DFT results

We ran optB88-vdW on the (111) facet of CoPt3 (Pm-3m, no. 221) (t_film = 11.1 Å) and found that its electron work function is 5.4 eV. We ran MACE-MPA-0 (machine-learned potential) on Ti6CoS2 (P-62m, no. 189) (remark: without LO-TO splitting) and found that its highest phonon wavenumber at q = 0 (without LO–TO splitting) is 263 cm^-1. When a neutral Ti-on-Zn antisite in Ti4Zn (I4/mmm) (25-atom cell, Ti-rich) is calculated with HSE06 (remark: doubtful: it includes the strain energy of another functional's geometry), the E_f is 1.0 eV. When a neutral Kr interstitial in Au3Ag12In (P4/mmm) (32-atom cell) is calculated with BEEF-vdW, the mean density of states in a window of roughly ±0.4 eV centred on E_F is 0.258 states/eV per atom. We ran HSE06 on Li replacing Zn (site 2 of 2) in CdHg2Zn2Te5 (P1, no. 1) (site fraction 1/6) and found that its calculated largest E_g near the Fermi energy is 0.927 eV and its calculated energy of the lowest unoccupied state relative to the highest occupied state is 0.000 eV. When In2Al2NP3 (Amm2, no. 38) is calculated with GFN1-xTB (tight binding), the average volume per atom is 21 Å^3/atom. We ran LDA on a film, in (010) orientation, of Cs2Se (≈10-Å-thick layer) and found that its ionisation energy is 2.9 eV. We ran vdW-DF2 on Te substituting for Bi in RbInBiH (R3m) (1 in 8) (remark: doubtful) and found that its total magnetization of the cell is 0.404 μ_B and its maximum local spin moment is 0.036 μ_B. When In substituting for Pd in PdNiGe (P4/nmm) (25% In) is calculated with r²SCAN+rVV10, the mean density of states in a window of roughly ±0.4 eV centred on E_F is 0.462 states/eV per atom. We ran PBEsol on the (001) facet of Sr2VN3 (C2/c, no. 15) (t_film = 18.3 Å) and found that its CBM depth below vacuum is 2.4 eV. We ran HISS on the (100) facet of Co2Pt4Ni3 (C2/m, no. 12) (t_film = 12.2 Å) and found that its calculated bandgap energy is 0.0 eV. We ran HSE06@PBE on the (001) facet of Al2Ge2O7 (C2/c, no. 15) (t_film = 9.1 Å) and found that its calculated direct band gap is 5.424 eV. We ran HSE06+D3(BJ) on 4Ha-TaSe2 and found that its mean density of states in a window of roughly ±0.4 eV centred on E_F is 0.547 states/eV per atom. We ran HISS on NbCo2Al3 (P4/mmm, no. 123) and found that its mean density of states in a window of roughly ±0.4 eV centred on E_F is 0.275 states/eV per atom. We ran HSE06 on a neutral Cu-on-Ga antisite defect in Mg4CuGa (C2/c, no. 15) (24-atom supercell, referenced to the pure elements) (remark: doubtful: it includes the strain energy of another functional's geometry) and found that its E_f is 0.3 eV. We ran HSE06 on Rb2CuTaSe4 (Fddd, no. 70) and found that its lattice parameter a is 5.808 Å, its lattice parameter b is 14.26 Å, its unit-cell parameter c is 25.05 Å, its D_calc is 4.684 g/cm^3, its average nearest-neighbor distance is 2.712 Å and its shortest nearest-neighbor distance is 2.404 Å. In experiments on it, a = 5.782 Å (single crystal, single-crystal X-ray diffraction, on the paper's own axes). We ran r²SCAN+D3(BJ) on a 2D slab of SnZnS2 (Cm, no. 8) (3-layer-thick film) and found that its directional harmonic mean hole mass ⟨1/m_h*⟩⁻¹ is 1.877 m_0. When Hf3ZrSe4H8 (R3m, no. 160) is calculated with TASK, the directional harmonic mean hole mass ⟨1/m_h*⟩⁻¹ is 1.324 m_0. When Ce substituting for Ti in 1T-TiS2 (P-3m1) (1 in 9) is calculated with rVV10, the mean density of states in a window of roughly ±0.4 eV centred on E_F is 0.245 states/eV per atom. We ran LDA+U on Te replacing Nb in tetragonal YNbO4 (site fraction 1/10) and found that its total magnetization of the cell is 0.999 μ_B and its maximum local spin moment is 0.162 μ_B. We ran r2SCAN on Y2ScC (C2/c) and found that its average volume per atom is 24 Å^3/atom. When K2MnI3Cl3 (Fmm2, no. 42) is calculated with r2SCAN, the mean nearest-neighbor distance d_NN(I) is 2.737 Å. We ran mBEEF on the (001) facet of CuZrF6 (C2/m, no. 12) (t_film = 12.4 Å) and found that its maximum local spin moment is 0.833 μ_B. We ran r2SCAN on the (010) facet of W4Mo2C3 (Cm, no. 8) (t_film = 18.0 Å) and found that its average nearest-neighbor distance is 2.084 Å, its slab thickness d between the centres of the outermost atoms is 16.61 Å and its shortest nearest-neighbor distance is 1.992 Å. When the (010) surface of SrCuMnTe3 (P21/m) (4.1 Å film) is calculated with HSE06, the ionisation energy is 5.5 eV. We ran rVV10 on Te replacing Se (site 3 of 4) in AuPSe4 (P-1, no. 2) (site fraction 1/24) and found that its ΔE_sub is 0.3 eV. We ran r²SCAN+SOC on La4GeTe3 (Cmmm, no. 65) and found that its mean density of states in a window of roughly ±0.4 eV centred on E_F is 0.449 states/eV per atom. We ran MACE-MPA-0 (machine-learned potential) on CaBi2O4 (Fdd2, no. 43) and found that its lowest optical phonon frequency at Γ (imaginary shown as negative) is 42.13 cm^-1. We ran rev-vdW-DF2 on As replacing Se (next to 1 Nb and 2 Zr) in a sheet of Zr2NbSe6 (site fraction 1/18) (remark: doubtful: it includes the strain energy of another functional's geometry) and found that its ΔE_sub is 1.3 eV. When a neutral Se vacancy defect (next to 1 Cu and 3 Mn) in CuMn4GaSe8 (I-4m2, no. 119) (28-atom supercell, referenced to the pure elements) is calculated with PBEsol, the E_f is 2.2 eV. When ordered GaP0.2As0.8 (Imm2, no. 44) is calculated with PBEsol, the average volume per atom is 22 Å^3/atom. We ran r2SCAN on Al replacing Zn (next to 1 Ca, 1 Pd and 12 Zn) in CaPdZn11 (P-1, no. 2) (site fraction 1/22) and found that its lattice parameter a is 5.126 Å, its lattice parameter b is 6.711 Å, its unit-cell parameter c is 6.817 Å, its average nearest-neighbor distance at the 14-coordinate dopant site is 2.898 Å and its volume change per atom is 0.183 %.